Simulation summary

| Formula | Symmetry | Case | experimental value | Method | Remark | Result |
|---|---|---|---|---|---|---|
| CGa2S | P3m1 | +1.2% biaxial strain in the (10-10) plane | - | PBEsol | - | E(ε) − E(0) 2.479 meV per atom; average in-plane stress (tensile positive) 2.238 GPa |
| AlB3P4 | Pmm2 | - | - | PBE+D4 | - | cell volume per atom 16.9 Å3/atom |
| CuInO2 (copper indium oxide) | P63/mmc | on the lattice of CuGaO2 | - | HSEsol | - | computed min. direct gap 3.388 eV |
| Pd2SeTe | P-6m2 | -2% biaxial strain in the (0001) plane | - | PET-MAD-S 1.6 (machine-learned potential) | - | E(ε) − E(0) 6.039 meV per atom; average in-plane stress (tensile positive) -2.319 GPa |
| AgAuSn8 | C222 | - | - | PBEsol | - | electronic density of states near the Fermi level (within about 0.2 eV) 0.448 states/eV per atom |
| AuCuIn2O4 | C2/m | -1.6% uniaxial strain along [100] | - | PBEsol | doubtful: the gap is so narrow that the bands may be inverted | harmonic mean of the directional hole effective masses 1.088 m_e |
| AlN2Sc | P4/mmm | +2% uniaxial strain along [100] | - | PET-OMat-S (machine-learned potential) | - | cell volume per atom 10.3 Å3/atom |
| rock-salt stannous sulfide | - | - | volume 24.39 Å³/atom (diffraction) | PBE | - | cell volume per atom 25.3 Å3/atom |
| GeO4Si | Cmmm | -1.5% biaxial strain in the (001) plane | - | HSE06@PBE | - | computed electronic band gap 5.28 eV |
| Na2PdC2 | P-3m1 | +2% biaxial strain in the (0001) plane, other dimensions held | - | PBE | - | E(ε) − E(0) 1.777 meV per atom; average in-plane stress (tensile positive) 1.193 GPa |
| body-centered cubic elemental silicon | Im-3m | - | Si (Fd-3m): band gap 1.11 eV (300 K) | PBEsol | - | computed electronic band gap 0.00 eV |
| NbS2 (niobium(IV) sulfide) | - | atomically thin sheet | - | MACE-MPA-0 (machine-learned potential) | - | mean 2D Young's modulus 65.20 N/m |